Simulation summary

Cs3Co2NbN4 (P-1) was studied in r²SCAN, where its mean atomic volume equals 23.1 Å³/atom.
NaSr2Y2Ge2O8(AsO4) (I4_1/acd) was studied in HSE06, where its mean atomic volume equals 14.0 Å³/atom.
trilithium vanadate (I-42m) was studied in r²SCAN, where its mean atomic volume equals 10.5 Å³/atom. In experiments on Li3VO4 (Pmn21), the volume is 10.65 Å³/atom (diffraction).
CuVO4 (P-1) was studied in r2SCAN+U, where its mean atomic volume equals 10.2 Å³/atom.
Within r2SCAN+rVV10, Ba2Th2SbAs3 (R-3m) is found to have a mean atomic volume of 33.2 Å³/atom.
Within r²SCAN, GaAl3B5 (P-6m2) is found to have a mean atomic volume of 10.0 Å³/atom.
Within r²SCAN, Ba7LaCo3FeMo4O24 (R3m) is found to have a mean atomic volume of 13.0 Å³/atom.
Within HSE06, BeGeN2 (Pna2_1) is found to have a mean atomic volume of 9.1 Å³/atom.